formula	space group	functional	result	experimental value
hexagonal SrNiO3	P63/mmc	HSE06 hybrid DFT	calculated minimum direct band gap 3.21 eV	-
CaGe4O9	#150	HSE06 hybrid DFT	calculated minimum direct band gap 5.19 eV; bandgap calculated with spin–orbit coupling (SOC) 5.11 eV	-
CsAg2I3	#62	r2SCAN meta-GGA	calculated minimum direct band gap 2.85 eV; bandgap calculated with spin–orbit coupling (SOC) 2.60 eV	-
Cd2ZnBeTe4	#82	HSE06+D3	calculated minimum direct band gap 2.47 eV; bandgap calculated with spin–orbit coupling (SOC) 2.17 eV; density 5.92 g/cm3; energy relative to the most stable decomposition products 13 meV/atom	-
KVO2(OH)2	P212121	r2SCAN meta-GGA	calculated minimum direct band gap 3.99 eV	-
La4Cu2O4(SO4)Se2	Ccce	HSEsol	calculated minimum direct band gap 2.97 eV; bandgap calculated with spin–orbit coupling (SOC) 2.88 eV; density 6.30 g/cm3; energy relative to the most stable decomposition products 26 meV/atom	-
GeTe	P213	r2SCAN meta-GGA	calculated minimum direct band gap 1.11 eV	-
Ge2SiN4	#11	HSE06 hybrid DFT	calculated minimum direct band gap 4.55 eV	-
Y7Cu3Te12	#1	HSE06 hybrid DFT	calculated minimum direct band gap 1.77 eV; bandgap calculated with spin–orbit coupling (SOC) 0.71 eV	-
ReSi3P3	#6	r2SCAN meta-GGA	calculated minimum direct band gap 0.34 eV	-
K4Ge3Si16B4	#218	HSE06 hybrid DFT	calculated minimum direct band gap 1.80 eV; bandgap calculated with spin–orbit coupling (SOC) 1.74 eV	-
BaSr3O4	#221	HSE06 hybrid DFT	calculated minimum direct band gap 3.89 eV	-
SrLaMgTaO6	#4	HSE06 hybrid DFT	calculated minimum direct band gap 5.92 eV	-
Al2GeO4F2	P42/mnm	HSE06 hybrid DFT	calculated minimum direct band gap 6.06 eV; bandgap calculated with spin–orbit coupling (SOC) 6.06 eV	-
silver indium selenide	#166	HSE06 hybrid DFT	calculated minimum direct band gap 0.22 eV; bandgap calculated with spin–orbit coupling (SOC) 0.10 eV	AgInSe2 (chalcopyrite, I-42d): band gap 1.23 eV (200 K, optical absorption), band gap 1.23 eV
MgZnAlO2(BO3)	#55	r2SCAN meta-GGA	calculated minimum direct band gap 4.96 eV	-